Calculated properties

Formula	Symmetry	Method	Remark	Result	lab value
ThHgPo3	Cmcm, #63	r2SCAN+rVV10	-	energy of formation -0.65 eV per atom	-
Ni9Si4B2	I-42m	r²SCAN	-	density 7.25 g/cm³; energy above competing phases -3 meV/atom; cohesive energy 5.32 eV/atom; states at Fermi level 0.33 per eV per atom	-
AuPb3	I-42m, #121	r²SCAN	-	density 12.36 g/cm³; energy above competing phases -3 meV/atom; cohesive energy 3.03 eV/atom; states at Fermi level 0.45 per eV per atom	density 12.8 g/cm³ (tetragonal)
K2VCl4F2	C2/m	r2SCAN+rVV10	-	net moment 0.00 μB per atom	-
ScNi4Al8	I4/mmm, #139	r²SCAN	-	net moment 0.00 μB per atom	-
actinium tribromide	P63/m, #176	r²SCAN	-	shear modulus 14 GPa; Young's modulus 36 GPa	-
CrHS2	I41md, #109	PBE	-	largest atomic moment 2.67 μB; magnetisation 0.53 T; lead of parallel spins over the best other order 13 meV per magnetic atom	-
Sc2B3C9	Pm, #6	PBE	-	net moment 0.00 μB per atom	-
BaNdON	P21/c, #14	PBE	4f moments left out	net moment 0.00 μB per atom	-
Cu9O10	P2/m, #10	r²SCAN	the magnetic order is undecided	net moment 0.16 μB per atom	-
SrSc2Pt3	P6/mmm	r²SCAN	-	volume 21.0 Å³ per atom	-
ScZrBe4	F-43m, #216	r²SCAN	-	density 3.68 g/cm³; energy above competing phases 131 meV/atom; cohesive energy 4.23 eV/atom; states at Fermi level 0.71 per eV per atom	-
Li2SrSnS4	I-42m	HSE06	-	calculated least direct gap 3.65 eV	band gap 3.1 eV (powder, optical absorption edge)
Be3Al2Si5C8	R3m, #160	LDA	-	energy of formation -0.20 eV per atom	-
Cs4KGdS4	I-4	PBE	-	largest atomic moment 6.90 μB; magnetisation 0.20 T; lead of parallel spins over the best other order 0.0 meV per magnetic atom	-
ScAl3CO4	R3m, #160	HSE06	-	calculated band gap 0.48 eV	-